First-principles data

## NaLi7O4 (Cm), +1% biaxial strain in the (010) plane, other dimensions held
GGA-PBEsol results
calculated minimum direct energy gap: 4.159 eV

## W2SSe3, sheet, +3% uniaxial strain in its plane, at right angles to a shortest lattice vector, other dimensions held
GFN1-xTB (tight binding) results
directionally averaged hole effective mass (harmonic mean): 0.765 m₀
ΔE vs. the undeformed cell: 8.868 meV/atom
uniaxial stress (tension positive): 2.959 N/m

## ZrNi (Pnma)
LDA results
calculated band gap: 0.00 eV
observed: ZrNi (CrB type, Cmcm): band gap 0 eV (a metal, no gap)

## rutile titania (P4_2/mnm), +2.4% biaxial strain in the (100) plane
r2SCAN0 results
calculated minimum direct energy gap: 4.407 eV
observed: unstrained TiO2 (rutile, P42/mnm): smallest direct gap 3.2 eV

## BaScAg2Sb4 (P4mm)
PET-OMAD-S (machine-learned potential) results
lowest optical-branch frequency at the BZ center (negative for an imaginary mode): 44.69 cm⁻¹

## CSi2 (P-3m1), -0.75% uniaxial strain along [11-20]
GGA-PBEsol results
mean lateral strain ε_lat: 0.155 %

## δ-MoN (P63mc)
GGA-PBE results
average volume per atom: 10.1 A^3/atom
observed: volume 10.01 Å³/atom (diffraction)

## In5AlP4As2 (P3m1)
r²SCAN results
average electron effective mass: 0.08 m₀